Calculated properties

crystal & symmetry & case & experiment & theory & remark & atomic volume [Å^3/atom] \\
\hline
monoclinic ordered AuIn$_{0.5}$Al$_{0.5}$SSe & C2 & - & - & HSE06 hybrid DFT & - & 26 \\
Zn2Cd2SSe2Te & Amm2 & - & - & BEEF-vdW & - & 28 \\
ZrPtZn & Cmcm & - & - & rMS-RPBEl & - & 17 \\
monoclinic ordered InSe$_{0.25}$S$_{0.75}$ & Cm & - & - & PBEsol+D3(BJ) & - & 26 \\
BaLi2Se2 & I4/mmm & - & - & WC & - & 23 \\
tetragonal Mg$_{2}$CuSi$_{2}$ & P4/mbm & - & - & DFT (PBEsol) & - & 16 \\
monoclinic Na$_{2}$LaBiS$_{4}$ & P2/m & +0.5% uniaxial strain along [100] & - & r2SCAN meta-GGA & - & 25 \\
tetragonal Pt$_{4}$Pd$_{6}$LiCu & I4/mmm & - & - & DFT (PBEsol) & - & 14 \\
monoclinic Ba$_{4}$SbICl$_{4}$ & Cm & - & - & HSE06 hybrid DFT & - & 39 \\
tetragonal SnAlSe & P4/nmm & - & - & optPBE-vdW & - & 25 \\
orthorhombic CuSi$_{2}$P$_{3}$ & Imm2 & at 3 GPa & - & SOGGA & - & 17 \\
hexagonal FeB$_{2}$ & P6/mmm & - & volume 8.12 Å³/atom (diffraction) & DFT-LDA & doubtful & 7 \\
tetragonal ordered Ga$_{0.5}$Al$_{0.5}$N & P$\bar{4}$m2 & - & - & DFT-LDA & - & 11 \\
tetragonal In$_{2}$Te$_{5}$ & I4/m & - & In2Te5 (C2/c): volume 35.19 Å³/atom (diffraction) & DFT-LDA & - & 33 \\
monoclinic ordered Mg$_{0.5}$Hg$_{0.5}$Se$_{0.75}$S$_{0.25}$ & Pm & - & - & PET-OMAD-S (machine-learned potential) & - & 26 \\
orthorhombic Ta$_{3}$Fe$_{3}$Ni$_{3}$AlGa$_{2}$ & Imm2 & - & - & r2SCAN meta-GGA & - & 13 \\